Computed values

At the HSE06 level, the (11-20) surface of InGa3P3Sb [#156] (thickness t = 6.0 Å) shows a calculated band gap of 1.29 eV.
At the HISS level, the (11-20) surface of V4InC2Sb [P-6m2] (4.6 Å film) shows a calculated band gap of 0.00 eV.
According to HSE12s, the (010) surface of imiterite (Ag2HgS2) [P21/c] (15.7 Å film) has a calculated band gap of 1.66 eV.
According to PBEsol, the (11-20) surface of HgZn3STe3 [#156] (thickness t = 4.2 Å) has a calculated band gap of 2.38 eV.
At the HSEsol+SOC level, TaNbW2 [#123] shows a calculated band gap of 0.00 eV.
At the r2SCAN level, PdPt5NiSn [#47] shows a calculated band gap of 0.00 eV.
According to PBE0@PBE, vacancy-ordered double perovskite Cs2SnBr6 [Fm-3m] has a calculated band gap of 3.13 eV.
According to r2SCAN, the (100) surface of CdSbP [C2] (6.6 Å film) has a calculated band gap of 0.22 eV.
At the WC level, CsRbHgTe [P4222] shows a calculated band gap of 1.83 eV.
According to HSE06, PdNi4S8 [#216] has a calculated band gap of 0.00 eV.
According to HSE06, the (010) surface of Al2Te3 [Cc] (6.3 Å film) has a calculated band gap of 1.73 eV. Experimentally, bulk Al2Te3 (phase not stated) has a band gap of 2.5 eV.
At the HSE06 level, the (11-20) surface of PdZnF6 [R-3] (12.5 Å film) shows a calculated band gap of 2.79 eV.
At the r2SCAN level, the (110) surface of NbCoCuIn [F-43m] (10.8 Å film) shows a calculated band gap of 0.00 eV.
At the PBEsol level, the (010) surface of Na2Cu2ZrS4 [C2/m] (7.4 Å film) shows a calculated band gap of 1.21 eV.
According to HSE12s, ScHfN2 [R-3m] has a calculated band gap of 0.00 eV.
At the r2SCAN level, the (100) surface of NiFe [#129] (thickness t = 3.7 Å) shows a calculated band gap of 0.00 eV.
At the HSE06 level, Zn4SeTe2S [#1] shows a calculated band gap of 1.93 eV.
According to HISS, the (11-20) surface of LaAuAs [#156] (thickness t = 4.4 Å) has a calculated band gap of 0.00 eV.
At the sX-LDA level, the (010) surface of Pb2HgO2Cl2 [C2/m] (3.9 Å film) shows a calculated band gap of 3.66 eV.
At the HSE06 level, Sr2ZnO3 [#71] shows a calculated band gap of 2.35 eV.
At the HSE06 level, the (001) surface of La4Ir2Rh [#12] (thickness t = 12.6 Å) shows a calculated band gap of 0.00 eV.
At the r2SCAN level, a slab model of the (110) surface of Co3Pt2Al (t_film ≈ 8 Å, surface ∥ parent {110}_tet, Cu replacing the outermost Al) shows a calculated band gap of 0.00 eV.
According to HSE06, SrBiO2Cl [P21/m] has a calculated band gap of 4.73 eV. Experimentally, SrBiO2Cl (Cmcm) has a band gap of 3.5 eV (powder).
According to HSE12s, the (0001) surface of trigonal Na3InCl6 [#163] (thickness t = 18.5 Å) has a calculated band gap of 5.32 eV.
According to PBEsol, the (110) surface of Pt2ZnSi2 [#12] (thickness t = 4.1 Å) has a calculated band gap of 0.00 eV.
According to LDA, Pb2SnS3 [#59] has a calculated band gap of 0.63 eV.
According to HSE06, the (100) surface of NaBaAgSnSe4 [#82] (thickness t = 11.1 Å) has a calculated band gap of 2.30 eV.
At the HSE06 level, the (11-20) surface of AgIn3 [P-6m2] (6.5 Å film) shows a calculated band gap of 0.00 eV.
According to r2SCAN, ScBiO3 [#62] has a calculated band gap of 3.38 eV.
According to LDA, RbScF2Cl2 [P4/mmm] has a calculated band gap of 4.25 eV.
According to HSE12s, the (010) surface of Ca5S4Se [#12] (thickness t = 6.0 Å) has a calculated band gap of 2.25 eV.
According to LDA, Zn4InGaMg2 [#2] has a calculated band gap of 0.00 eV.